Task: estimate the SCAN+rVV10 result for GeCl2 (Pnma).
Answer: V/N 28.9 Å^3/atom

Task: estimate the r2SCAN result for NbRhCu4 (F-43m) (under an applied pressure of 9 GPa).
Answer: V/N 12.2 Å^3/atom

Q: What does MACE-MPA-0 (machine-learned potential) give for Li2O (P42/mnm)?
A: The V/N is 9.8 Å^3/atom.
As measured, Li2O (Fm-3m) has a volume of 8.23 Å³/atom (diffraction).

Q: What does optB86b-vdW give for ScZrSi2Bi2 (P4mm)?
A: The V/N is 21.7 Å^3/atom.

Q: What does r2SCAN give for Ca2PtNi3 (R-3m)?
A: The V/N is 15.9 Å^3/atom.

Q: What does SevenNet-l3i5 (machine-learned potential) give for TaCoGe (P63mc)?
A: The V/N is 14.6 Å^3/atom.

Q: What does r²SCAN+D3(BJ)-ATM give for rock-salt ScN (Fm-3m)?
A: The V/N is 11.3 Å^3/atom.
As measured, it has a volume of 11.46 Å³/atom (diffraction).

Q: What does r2SCAN give for BaLuO6I (P312) (biaxial ε_∥ = +2%, (0001) plane)?
A: The V/N is 16.8 Å^3/atom.

Q: What does r2SCAN give for Ir7Zn (Fm-3m)?
A: The V/N is 14.1 Å^3/atom.

Task: estimate the PBEsol+D3 result for ordered Mg0.25Hg0.25Zn0.25Cd0.25Te (Cm) (biaxial ε_∥ = -1%, (010) plane).
Answer: V/N 31.9 Å^3/atom

Q: What does HSE06 give for ordered NaCd0.5Zn1.5Al0.5Ga0.5S4 (P1)?
A: The V/N is 22.3 Å^3/atom.

Task: estimate the MACE-MPA-0 (machine-learned potential) result for palmierite-type Ba3V2O8 (under an applied pressure of 8 GPa).
Answer: V/N 15.1 Å^3/atom
Experiment gives Ba3V2O8 (R-3m) at ambient pressure a volume of 15.79 Å³/atom (diffraction).

Task: estimate the r²SCAN+SOC result for ScCuAg2 (P4mm).
Answer: V/N 17.0 Å^3/atom

Q: What does SCAN give for MoSi2-type Cr2Al?
A: The V/N is 12.2 Å^3/atom.

Task: estimate the LDA result for Sr2AgMg (Amm2).
Answer: V/N 32.2 Å^3/atom

Task: estimate the LDA result for Ti2Pt2GeSn (R3m).
Answer: V/N 17.9 Å^3/atom

Task: estimate the LDA result for SnGe2C (R3m) (at 6 GPa).
Answer: V/N 17.4 Å^3/atom

Q: What does r2SCAN give for La2CuAl3 (Cm)?
A: The V/N is 22.7 Å^3/atom.

Task: estimate the WC result for Mg2PbHgTe4 (P3m1).
Answer: V/N 37.4 Å^3/atom

Q: What does PBEsol give for Y2ZnFe3 (R-3m)?
A: The V/N is 15.7 Å^3/atom.

Q: What does OFR2 give for NiCu2 (P-3m1) (ε_[11-20] = +1.5%, uniaxial)?
A: The V/N is 11.0 Å^3/atom.

Task: estimate the PBEsol result for InGaNAs (R3m).
Answer: V/N 18.9 Å^3/atom

Q: What does r2SCAN give for TiNbIn (I4mm)?
A: The V/N is 18.8 Å^3/atom.

Q: What does PET-MAD-S 1.6 (machine-learned potential) give for Ca8Cu3Ag (P422)?
A: The V/N is 29.3 Å^3/atom.

Task: estimate the HSE06 result for δ-WN (P-6m2) (+2% biaxial strain in the (10-10) plane).
Answer: V/N 10.3 Å^3/atom
When unstrained WN (P-6m2) is measured, the volume is 10.23 Å³/atom (diffraction).

Q: What does rev-vdW-DF2 give for Rb2LiIrBr6 (P-3m1)?
A: The V/N is 29.7 Å^3/atom.

Task: estimate the PBEsol result for Mo6PtIr (Pm-3).
Answer: V/N 15.2 Å^3/atom

Task: estimate the r2SCAN result for Li2MgThTe4 (P2/m).
Answer: V/N 28.9 Å^3/atom

Q: What does optB88-vdW give for cubic GaN (biaxial ε_∥ = +1%, (110) plane)?
A: The V/N is 11.9 Å^3/atom.
In experiments on unstrained GaN (P63mc), the volume is 11.52 Å³/atom (diffraction).

Task: estimate the PET-OMat-S (machine-learned potential) result for LuAl2Si2 (P-3m1) (biaxial ε_∥ = -0.8%, (0001) plane).
Answer: V/N 19.3 Å^3/atom

Task: estimate the r2SCAN result for Sr6ZrO8 (Fm-3m) (under an applied pressure of 2 GPa).
Answer: V/N 17.1 Å^3/atom

Q: What does LDA give for ScBiSe (P4/nmm)?
A: The V/N is 23.9 Å^3/atom.